DFT results

crystal, space group, observed, functional, result
Sr2Cu3O4Br2, I4/mmm, -, r2SCAN meta-GGA, site moments (O) 0.09 μB
Zr6CrSb2, P-62m, -, r2SCAN meta-GGA, nearest neighbours (Zr–Cr) 2.68 Å; nearest neighbours (Zr–Sb) 3.00 Å
Y2Te5O13, P-1, -, r²SCAN+rVV10, formation energy -1.9 eV per atom
Pb3Fe2F12, P-1, -, r²SCAN+U shifted to the HSE06 gap, refractive index at 589 nm (at 33° from b) 1.77; refractive index at 589 nm (at 42° from a) 1.77; refractive index at 589 nm (at 8° from c) 1.78
RaLaCuO2(BO3), P4bm, -, r²SCAN+U, mean Bader charge (Ra) 1.63 e; mean Bader charge (La) 2.18 e; mean Bader charge (Cu) 1.11 e; mean Bader charge (B) 2.40 e; mean Bader charge (O) -1.46 e
K2Mn3(HPO3)4, R-3m, "volume = 12.15 Å³/atom (293 K, diffraction)", r²SCAN+U, volume 12 Å³ per atom
Gd2MgPtO6, P21/c, -, r2SCAN meta-GGA, largest spin moment within a sphere 6.85 μB; best other order less best altermagnet -0.5 meV per magnetic atom
Fe(SeO3)2, P21/c, -, HSE06 hybrid DFT, sizes of the largest moments within atomic spheres (Fe) 3.46 μB
K2Na2F5, C2/m, -, r2SCAN meta-GGA, quadrupole coupling size (Na) 1.55 MHz; highest NQR line (Na) 0.791 MHz
FeVSe4, Cm, -, r²SCAN+rVV10, mean Bader charge (Fe) 0.71 e; mean Bader charge (V) 1.38 e; mean Bader charge (Se) -0.52 e
Zr2Br3Cl3, Pm, -, r2SCAN meta-GGA, r2SCAN gap without the coupling 0.35 eV
LaMgPt2Ge2, P-3m1, -, r2SCAN meta-GGA, colour CIELAB (L*) 71; colour CIELAB (a*) 0.00; colour CIELAB (b*) 2; colour CIELAB (C*) 2
Sr2Au3Sn, Imm2, -, r2SCAN meta-GGA, permittivity at 633 nm (ε1) -4.3; permittivity at 633 nm (ε2) 9.6
Cs2TaNiSe4, C2/c, -, r²SCAN+rVV10, "electrons per atom (filled shells, Cs 5p) 6.0; band centre from the valence band top (filled shells, Cs 5p) -8.76 eV; electrons per atom (filled shells, Ni 3d) 8.7; band centre from the valence band top (filled shells, Ni 3d) -1.75 eV; electrons per atom (filled shells, Ta 5d) 3.9; electrons per atom (filled shells, Se 4p) 4.7"
MgFeSn2, Cmcm, -, r2SCAN meta-GGA, bulk modulus 63 GPa
EuMg5Sb4, P-3m1, -, r²SCAN+rVV10, field gradient Vzz (Eu) -0.44 ×10²¹ V/m²; field gradient's asymmetry (Eu) 0.00; quadrupole coupling size (Eu) 9.71 MHz; highest NQR line (Eu) 2.91 MHz